DFT results

Compound & Symmetry & Method & Result & experiment \\
\hline
Ta$_{3}$Sn & #123 & r²SCAN & states at the Fermi level per eV per atom of its element (Ta 5d) 1.01; states at the Fermi level per eV per atom of its element (Sn 5s) 0.015; states at the Fermi level per eV per atom of its element (Sn 5p) 0.20 & - \\
Co$_{2}$Ni$_{3}$Pt$_{2}$ & #12 & r²SCAN & electrons per atom (filled shells, Co 3d) 7.7; band centre from the Fermi level (filled shells, Co 3d) -2.86 eV; electrons per atom (filled shells, Ni 3d) 8.8; band centre from the Fermi level (filled shells, Ni 3d) -2.18 eV; electrons per atom (filled shells, Pt 5d) 9.0; band centre from the Fermi level (filled shells, Pt 5d) -4.07 eV & - \\
LiPdAlF$_{6}$ & #163 & r²SCAN & bulk over shear modulus 2.11; longitudinal sound speed 5.86 km/s; transverse sound speed 3.16 km/s; mean sound speed 3.53 km/s; Debye temperature 474 K; minimum lattice thermal conductivity 1.4 W/(m K) & - \\
LaRuGa$_{4}$ & #51 & r²SCAN & states at the Fermi level per eV per atom of its element (La 5d) 0.38; states at the Fermi level per eV per atom of its element (La 4f) 0.096; states at the Fermi level per eV per atom of its element (Ru 4d) 0.56; states at the Fermi level per eV per atom of its element (Ga 4s) 0.025; states at the Fermi level per eV per atom of its element (Ga 4p) 0.26 & - \\
Y$_{2}$Pt$_{6}$Si & #12 & r²SCAN & volume 17.7 Å³ per atom & - \\
Bi$_{2}$Te$_{3}$ (bismuth telluride) & #42 & r2SCAN+rVV10 & gap slope with pressure -135 meV/GPa; calculated gap slope with log volume 3.48 eV; calculated least direct gap slope with log volume 3.48 eV; hydrostatic bulk modulus 25.7 GPa & Bi2Te3 (R-3m): pressure slope of the gap = -20 meV/GPa, bulk modulus = 37.4 GPa (at room temperature) \\
Ca$_{2}$Fe$_{2}$CP$_{2}$ & #12 & r²SCAN & field gradient Vzz (Ca) 1.27 ×10²¹ V/m²; field gradient's asymmetry (Ca) 0.92; quadrupole coupling size (Ca) 1.25 MHz; highest NQR line (Ca) 0.244 MHz; field gradient Vzz (Fe) -1.73 ×10²¹ V/m²; field gradient's asymmetry (Fe) 0.70 & - \\
La$_{2}$FeCo$_{3}$Si$_{4}$ & #115 & r²SCAN & log moment slope with log volume 2.53; hydrostatic bulk modulus 104 GPa & - \\
Mg$_{3}$Pd & #63 & r²SCAN & states at the Fermi level per eV per atom of its element (Pd 4d) 0.093 & - \\
Y$_{2}$Co$_{3}$Ru$_{3}$B$_{4}$ & #10 & r²SCAN & shear modulus 117 GPa; Young's modulus 297 GPa; Poisson ratio 0.27; density 8.08 g/cm³; hydrostatic bulk modulus 211 GPa; universal anisotropy index 0.02 & - \\
K$_{3}$Li$_{2}$CuF$_{8}$ & #164 & r²SCAN & energy above hull 74 meV/atom; cohesive energy 3.86 eV/atom; density 2.94 g/cm³ & - \\
PdUCl6 & C2/m & r2SCAN+rVV10 & nearest neighbours (Pd–Cl) 2.48 Å; nearest neighbours (U–Cl) 2.50 Å & - \\
WMo$_{3}$Te$_{4}$S$_{4}$ & #187 & r2SCAN+rVV10 & states at the Fermi level 0.096 per eV per atom & - \\
C$_{12}$H$_{10}$O$_{2}$ & #14 & r2SCAN+rVV10 & energy of formation 0.04 eV per atom & - \\
Rb$_{3}$Er$_{3}$PuS$_{8}$ & #166 & r2SCAN+rVV10 & electron density of states mass 6.4 m_e; effective density of conduction states at 300 K 4.1e+20 per cm³; distance to the next conduction band of its spin 0.09 eV; distance to the conduction bottom of the other spin 1.15 eV; hole mass 1.9 m_e; hole density of states mass 2.1 m_e & - \\
K$_{2}$C$_{3}$O$_{5}$N$_{4}$ & #14 & r2SCAN shifted to the HSE06 gap & refractive index at long wavelengths 1.92; electronic permittivity 3.67; refractive index at 589 nm 2.16; birefringence at long wavelengths 0.728; birefringence at 589 nm 1.111; onset of direct absorption at 1 per μm 2.66 eV & - \\
Hf3RhCu2 & Cmmm & r²SCAN & colour CIELAB (L*) 78; colour CIELAB (a*) 1; colour CIELAB (b*) 16; colour CIELAB (C*) 16 & - \\
K$_{4}$MgU$_{3}$O$_{12}$ & #229 & r2SCAN shifted to the HSE06 gap & refractive index at long wavelengths 1.99; electronic permittivity 3.94; refractive index at 589 nm 2.04; Abbe number 24; onset of direct absorption at 1 per μm 4.36 eV; calculated onset above band gap 0.30 eV & - \\
Ca$_{5}$Pt$_{2}$Bi & #140 & r²SCAN & nearest neighbours (Pt–Pt) 2.75 Å; nearest neighbours (Ca–Pt) 2.98 Å; nearest neighbours (Ca–Bi) 3.39 Å & - \\
KPb$_{2}$InBr$_{6}$ & #146 & HSE & calculated least direct gap 3.39 eV; calculated band gap with spin-orbit coupling 2.19 eV; calculated least direct gap with spin-orbit coupling 2.24 eV & - \\
NiZr4S8 & C2/m & r²SCAN & volume 20.4 Å³ per atom & - \\
SrPd$_{5}$Si$_{3}$ & #63 & r²SCAN & colour CIELAB (L*) 79; colour CIELAB (a*) 1; colour CIELAB (b*) 4; colour CIELAB (C*) 4 & - \\
Li2AgVS4 & P-42m & r2SCAN+rVV10 & mean Bader charge (Li) 0.88 e; mean Bader charge (Ag) 0.42 e; mean Bader charge (V) 1.57 e; mean Bader charge (S) -0.94 e & - \\
Na$_{2}$BiMoF$_{8}$ & #10 & r2SCAN+U shifted to the HSE06 gap & refractive index at 589 nm (at 24° from c) 1.65; refractive index at 589 nm (along b) 1.70; refractive index at 589 nm (at 27° from a) 1.71 & - \\
CaNi$_{5}$ & #74 & r²SCAN & states at the Fermi level 0.87 per eV per atom & - \\
Tl$_{2}$Cu(CO$_{3}$)$_{2}$ (thallium copper carbonate) & #14 & r2SCAN+U & largest spin moment within a sphere 0.69 μB; best other order less best altermagnet -4.4 meV per magnetic atom & - \\
Rb$_{2}$HgNiF$_{6}$ & #225 & r2SCAN+U & electron density of states mass 0.54 m_e; effective density of conduction states at 300 K 9.9e+18 per cm³; distance to the next conduction band of its spin 0.94 eV; hole mass 0.99 m_e; hole density of states mass 2.2 m_e; effective density of valence states at 300 K 8.2e+19 per cm³ & - \\
RaGa$_{2}$As$_{2}$O$_{7}$ & #155 & r²SCAN & mean electron mass 2.30 electron masses & - \\
Fr$_{3}$KTe$_{2}$O$_{8}$ & #164 & r²SCAN & nearest neighbours (Te–O) 1.81 Å; nearest neighbours (K–O) 2.74 Å; nearest neighbours (Fr–O) 2.92 Å & - \\
Zr$_{3}$CSbN & #164 & r²SCAN & volume 15.9 Å³ per atom & - \\
NbGaGe & #63 & r²SCAN & mean interband ε2 from 800 to 2500 nm 19 & - \\
Au$_{3}$InGe & #11 & r²SCAN & states at the Fermi level 0.35 per eV per atom & - \\